First-principles data

2H-germanium ([1-100]–[0001] shear strain: +1.5%) was studied in PET-OMAD-S (machine-learned potential) (remark: without LO-TO splitting), where its highest zone-center phonon frequency equals 285 cm⁻¹. Experiment gives unstrained Ge (4-layer polytype, P63/mmc) a highest zone-centre phonon of 299 cm⁻¹ (powder, Raman).